First-principles data

Sr2Cu3O2(BO3)2 in C2/m; r2SCAN; E_f: -2.01 eV/atom
FeTiCl5 in C2/m; r2SCAN+U+rVV10; average volume per atom: 23.1 Å³ per atom
KLaTcO4 in Cmcm; r2SCAN; net magnetization: 0.00 μ_B/atom
paramontroseite VO2 in Pnma; r2SCAN+U; average volume per atom: 10.7 Å³ per atom [measured: volume 11.21 Å³/atom (diffraction)]